Simulation summary

Formula  Space group  System  Method  Remark  Result  measured
WO3  P4/mmm  under -0.5% of biaxial strain in the (001) plane  DFT (PBEsol)  -  lattice constant a 3.782 angstrom; c-axis length 3.812 angstrom  -
NbAl12  Im-3  neutral Al interstitial, 26-atom cell  DFT (PBEsol)  -  maximum host-atom displacement Δr_max 0.680 angstrom  -
β-quartz GeO₂  P6₂22  -  LAK  doubtful: it includes the strain energy of another functional's geometry  formation energy from the elements -1.71 eV atom⁻¹  GeO2 (phase not stated): formation enthalpy -580 kJ/mol (298 K)
GeHfSiN4  P21/m  -  DFT (PBE)  doubtful  hole effective mass (harmonic mean over directions) 1.678 mₑ  -
ordered Zr₀.₇₅Hf₀.₂₅O₂  Pmm2  Nb_Zr defect (site 1 of 2), sublattice concentration 1/6  DFT (PBEsol)  -  net spin magnetization integrated over the cell 0.999 μ_B  -
(112̄0) In₃NAs₂ surface  P3m1  8.1 Å thick layer  DFT (PBEsol)  -  mean nearest-neighbour distance 2.368 angstrom; slab thickness d between the centres of the outermost atoms 7.150 angstrom; min. internuclear distance 2.085 angstrom  -
Al₁₀CuLiO₁₆  P2/m  Fᵢ× defect, 28-atom simulation cell  r2SCANh  doubtful: the run may have ended in a false, metastable or unconverged electronic or spin state  calculated largest Eg near the Fermi energy 3.749 eV; calculated E_gap (HOMO-LUMO) 0.000 eV; net spin magnetization integrated over the cell 0.003 μ_B; maximum local spin moment 0.054 μ_B  -
(112̄0) Al₂CS surface  R3m  3.4 Å thick layer  MACE-MPA-0 (machine-learned potential)  -  surface energy γ 0.82 J m⁻²  -
1T-TiS₂  P3̄m1  +3% biaxial strain in the (0001) plane  DFT (LDA)  -  DOS near EF (about ±0.4 eV) 0.231 states/eV per atom  -
CsKPt4Se6  R3m  -  DFT (PBEsol)  -  volumetric mass density 7.395 g/cm³; mean nearest-neighbour distance 2.611 angstrom; lattice constant a 7.422 angstrom; mean nearest-neighbour (NN) distance of cesium for a coordination number of 19 3.993 angstrom; mean nearest-neighbour (NN) distance of potassium for a coordination number of 19 3.975 angstrom  -
SnGeSiN₄  Pm  Al_Si defect (site 2 of 2), sublattice concentration 1/4  PBE+D3(BJ)  doubtful  net spin magnetization integrated over the cell 0.000 μ_B; maximum local spin moment 0.000 μ_B  -
TaW3Se4Te4  P3m1  neutral Te-on-Se antisite (site 1 of 4), 36-atom cell  DFT (LDA)  -  DOS near EF (about ±0.4 eV) 0.238 states/eV per atom  -
ordered Mg₀.₅Zn₀.₅Se  R3m  -  HSE06@PBE  -  calculated lowest direct bandgap 2.466 eV  -
Ge2SSe  Pmc21  sheet, 4 layers  rVV10  -  energy of cleavage 0.51 J m⁻²  -
CdI2-type SnSe₂  -  -  PET-OMAD-S+D3(BJ) (machine-learned potential)  doubtful: it relaxed to a cell whose proportions differ from the given one's by over 8%  maximum phonon frequency at Γ (simulation cell) 231.9 1/cm  -
Fe3Co2NiSn6  Cmmm  -  MACE-MPA-0 (machine-learned potential)  -  incompressibility 116 GPa  -
BiLi₃  P6₃/mmc  -  PET-MAD-S 1.6 (machine-learned potential)  -  formation energy from the elements -0.63 eV atom⁻¹  BiLi3 (Fm-3m): formation enthalpy -230 kJ/mol (298 K, thermochemical tables)
NiPdSi₂  -  (010) thin film, about 11 Å thick, orientation given in the ordered crystal's axes, with tin in place of the outermost silicon  DFT (PBEsol)  -  mean nearest-neighbour distance 2.377 angstrom; distance between the outermost atomic planes 10.78 angstrom; substituent–host NN distance in the slab 2.598 angstrom  -
(110) half-Heusler SnPtZr surface  -  9.1 Å thick layer  DFT (r2SCAN)  -  work function Φ 4.08 eV  -
dhcp Co  -  -  EAM (force field)  -  atomic volume 11.2 Å³/atom  Co (Fm-3m): volume 11.17 Å³/atom (diffraction)
(112̄0) GaBN₂ surface  P3m1  8.6 Å thick layer  r2SCAN+rVV10  -  calculated lowest direct bandgap 2.421 eV  -
(112̄0) MoN surface  P6₃/mmc  5.7 Å thick layer  DFT (LDA)  doubtful: it includes the strain energy of another functional's geometry  surface energy γ 2.93 J m⁻²  -
ordered In₀.₈Al₀.₂P₀.₄As₀.₆  I4̄m2  -  PET-MAD-S 1.6 (machine-learned potential)  -  C44 39.60 GPa  -
AuCd  -  (11-20) film, about 8 Å thick, with Tl for the outermost Cd  DFT (PBEsol)  -  calculated bandgap energy 0.00 eV  -
ordered In₀.₇₅Ga₀.₂₅Se  P3m1  V_Ga× defect, 32-atom simulation cell  PBE+D4+U  doubtful  net spin magnetization integrated over the cell 0.334 μ_B; maximum local spin moment 0.030 μ_B  -
Ta₂CS  R3̄m  -  SevenNet-0 (machine-learned potential)  -  atomic volume 13.8 Å³/atom  -
Ta  Im-3m  (111) surface, 10.5 Å film  PET-MAD-S 1.6 (machine-learned potential)  -  surface energy γ 2.99 J m⁻²  Ta (Im-3m): mean surface energy 2.5 J/m² (solid-vapor, at the melting point)
ordered Ta₀.₅Nb₀.₅N  P6̄m2  Hf_Nb defect, sublattice concentration 1/9  DFT (PBE)  doubtful  DOS near EF (about ±0.4 eV) 0.162 states/eV per atom  -
Al₈Cr₄Th  I4/mmm  V_Al× defect (12-fold site), 26-site supercell, all Δμ = 0 relative to the elemental phases  DFT (PBEsol)  -  ΔEf 2.87 eV  -
ordered Hf₀.₇₅Zr₀.₂₅O₂  Amm2  Ta_Hf defect (site 1 of 2), sublattice concentration 1/6  mBJ  -  net spin magnetization integrated over the cell 1 μ_B; maximum local spin moment 0.797 μ_B  -
ordered In₀.₅Ga₀.₅As  Pm  Gaᵢ× defect, 32-atom simulation cell  DFT (PBE)  -  calculated E_gap (HOMO-LUMO) 0.000 eV  -
GaAlAs2  Cm  (010) surface, 10.1 Å film  DFT (LDA)  -  electron affinity 4.45 eV  -